1. TiMo3 in P2/m, No. 10: r²SCAN B_0 227 GPa
2. tetragonal perovskite PTO: PET-OMAD-S (machine-learned potential) B_0 76 GPa; vs experimental value: bulk modulus 85.7 GPa (tetragonal perovskite, X-ray diffraction)
3. GaBAs2 in R3m, No. 160: PBEsol B_0 92 GPa
4. TaP (tantalum phosphide) in I4_1md, No. 109: PBEsol B_0 221 GPa; vs experimental value: bulk modulus 225 GPa (synchrotron XRD in a diamond anvil cell)
5. CaPd2P2 in Fmmm, No. 69: PET-OMAD-S (machine-learned potential) B_0 120 GPa
6. SrGaGeH in P3m1, No. 156, +1% isotropic strain within the (0001) plane: PBEsol B_0 49 GPa
7. Ga3NP2 in P3m1, No. 156: PBEsol B_0 99 GPa
8. Sn2SbAs in P4/mmm, No. 123: PBEsol B_0 65 GPa
9. HfZrBSi in P4/mmm, No. 123: MACE-MPA-0 (machine-learned potential) B_0 142 GPa
10. NbTaC2 in P4/nmm, No. 129: r²SCAN B_0 326 GPa
11. InAlPAs in Pmm2, No. 25: PBEsol B_0 70 GPa
12. LiYS2 in R-3m, No. 166: PBEsol B_0 53 GPa
13. B3P2N in Imm2, No. 44: PBE B_0 198 GPa
14. Sn3PbTe4 in Pm-3m: PET-OMAD-S (machine-learned potential) B_0 42 GPa
15. ZrNb2B6 in R-3m, No. 166: PET-OMAD-S (machine-learned potential) B_0 252 GPa
16. B2 IrAl in Pm-3m, at 5 GPa: PBEsol B_0 272 GPa